Simulation summary

According to MACE-MPA-0+D3(BJ) (machine-learned potential), Ag1 Ga1 Te3 Zn1 (Cm, No. 8) has a volume of 29.7 Å³ per atom.
At the GGA-PBEsol level, barium zirconate (R-3, No. 148) shows a volume of 16.0 Å³ per atom. Experiment gives BaZrO3 (Pm-3m) a volume of 14.73 Å³/atom (diffraction).
At the r²SCAN level, As1 Rh1 Sc1 (Pnma, No. 62) shows a volume of 16.4 Å³ per atom.
According to HSE, lithium zirconate (Cmmm, No. 65) has a volume of 10.7 Å³ per atom.
At the PET-OMat-S (machine-learned potential) level, LaPu2B6C3 (R-3m) (remark: not the ground state) shows a volume of 11.8 Å³ per atom.
At the GGA-PBEsol level, Co1 Pd1 V6 (Pm-3, No. 200) shows a volume of 12.7 Å³ per atom.
According to PET-MAD-S 1.6+D3(BJ) (machine-learned potential), SnPbTi2O6 (I4mm) has a volume of 12.9 Å³ per atom.
According to GGA-PBEsol, Cl1 La1 O2 Pb1 (P2₁/m, No. 11) has a volume of 22.1 Å³ per atom.
According to MACE-MPA-0 (machine-learned potential), CePt4In (F-43m) has a volume of 18.8 Å³ per atom.
According to MACE-MPA-0 (machine-learned potential), Pt6Al5In3Si (R3) has a volume of 17.4 Å³ per atom.
At the EAM (force field) level, Ag4 Al7 (C2/m, No. 12) shows a volume of 16.7 Å³ per atom.
According to GGA-PBEsol, Lu4SO7 (Cm) has a volume of 13.1 Å³ per atom.
At the r²SCAN level, copper gallium sulfide (Fdd2, No. 43) shows a volume of 18.6 Å³ per atom. In the lab, CuGaS2 (I-42d) shows a volume of 18.72 Å³/atom (diffraction).
At the PET-OMat-S (machine-learned potential) level, Co1 Rh2 W1 (Ama2, No. 40) shows a volume of 13.5 Å³ per atom.
According to GGA-PBEsol, Al3 Rh1 (P6₃/mmc, No. 194) has a volume of 15.1 Å³ per atom.
According to GGA-PBEsol, Ag1 In1 (Pmma, No. 51) has a volume of 19.7 Å³ per atom.
At the PET-OMat-S (machine-learned potential) level, Hf2 Lu5 N8 Sc1 (Immm, No. 71) shows a volume of 12.6 Å³ per atom.
At the GGA-PBEsol level, Al3 C4 Ga1 Lu4 (Cm, No. 8) shows a volume of 14.9 Å³ per atom.
At the PET-OMat-S (machine-learned potential) level, Cs1 Hf1 Te5 U1 (Pmma, No. 51) shows a volume of 36.6 Å³ per atom.
According to GGA-PBEsol, Al5 Co1 Cu1 Pt1 (P4mm, No. 99) has a volume of 13.7 Å³ per atom.
According to GGA-PBEsol, Ir4Ni (C2/m) has a volume of 13.4 Å³ per atom.
According to PET-OMAD-S (machine-learned potential), TiTaMoRh (F-43m) has a volume of 15.4 Å³ per atom.
At the r²SCAN level, Pb7 S5 Se2 (P-1, No. 2) shows a volume of 27.4 Å³ per atom.
According to r²SCAN, Cd2 S2 Se1 Sn2 Te1 (Pmm2, No. 25) has a volume of 25.3 Å³ per atom.
At the GGA-PBEsol level, TaV5W6 (Immm) shows a volume of 14.6 Å³ per atom.
At the EAM (force field) level, Al7 Ni1 Ti4 (Immm, No. 71) shows a volume of 16.6 Å³ per atom.
At the MACE-MPA-0+D3(BJ) (machine-learned potential) level, Mg2 O5 Zn3 (C2, No. 5) shows a volume of 12.0 Å³ per atom.
According to GGA-PBEsol, Ca1 La2 Zn3 (P4/mmm, No. 123) has a volume of 24.7 Å³ per atom.
At the r²SCAN level, Ag4 Bi1 In2 Sb1 (Amm2, No. 38) shows a volume of 22.7 Å³ per atom.
According to PET-OMat-S+D3(BJ) (machine-learned potential), Na2 S3 Sb1 Sc1 Se1 (Pm, No. 6) has a volume of 21.5 Å³ per atom.
According to GGA-PBEsol, LuSc3HfN4 (Cm) has a volume of 13.0 Å³ per atom.
According to GGA-PBEsol, Cr1 Mo1 N4 W2 (P-62m, No. 189) has a volume of 9.4 Å³ per atom.